When InPdSn2 (space group P-3m1) is calculated with GGA-PBEsol, the atomic volume is 23.5 Å³ per atom.
When C2Sc3Tl2V3 (space group P-4m2) (+1% isotropic strain within the (110) plane) is calculated with GGA-PBE, the atomic volume is 16.4 Å³ per atom.
We ran r²SCAN on CuPt-ordered Ga2AsSb (space group R3m) (-1.5% biaxial strain in the (0001) plane) and found that its atomic volume is 25.2 Å³ per atom.
When CaCuO2 (space group P4/mmm) is calculated with GGA-PBEsol, the atomic volume is 11.5 Å³ per atom.
We ran PET-OMat-S (machine-learned potential) on FeLi2MnO4 (space group I-4m2) (uniaxially strained by -2% along [110]) and found that its atomic volume is 9.2 Å³ per atom.
We ran Stillinger-Weber (force field) on S6SeZn7 (space group Imm2) and found that its atomic volume is 20.3 Å³ per atom.
We ran MS2 on GeSiTaZr (space group Pmm2) and found that its atomic volume is 17.1 Å³ per atom.
We ran GGA-PBE on AlIn5P6 (space group P-4m2) (uniaxially strained by +2.4% along [001]) and found that its atomic volume is 25.6 Å³ per atom.
When In4SbAs3 (space group P-43m) is calculated with GFN1-xTB (tight binding), the atomic volume is 29.7 Å³ per atom.
When F2OSn2 (space group C2/m) is calculated with r²SCAN+rVV10, the atomic volume is 17.9 Å³ per atom. When it is measured, the volume is 18.87 Å³/atom (diffraction).
We ran MEAM (force field) on Co7Mn (space group P4/mmm) (+1% isotropic strain within the (001) plane) and found that its atomic volume is 11.2 Å³ per atom.
We ran rigid-ion Morse (force field) on MgO3Ti (space group P4mm) (at 5 GPa) (remark: doubtful: it relaxed to a cell whose proportions differ from the given one's by over 8%) and found that its atomic volume is 11.1 Å³ per atom. As measured, MgO3Ti (R-3) at ambient pressure has a volume of 10.25 Å³/atom (diffraction).
When CoCu4NiSn2 (space group Amm2) (uniaxially strained by +2.4% along [001]) is calculated with GGA-PBE, the atomic volume is 14.0 Å³ per atom.
We ran PBE+D3(BJ) on CdI2-type HfSe2 (uniaxially strained by -1.5% along [11-20]) and found that its atomic volume is 23.9 Å³ per atom.
We ran vdW-DF-C09 on B2 AgMg (at 4 GPa) and found that its atomic volume is 17.0 Å³ per atom. In the lab, AgMg (Pm-3m) at ambient pressure shows a volume of 18.16 Å³/atom (diffraction).
When CSTe3 (space group Cm) is calculated with rev-vdW-DF2, the atomic volume is 24.1 Å³ per atom.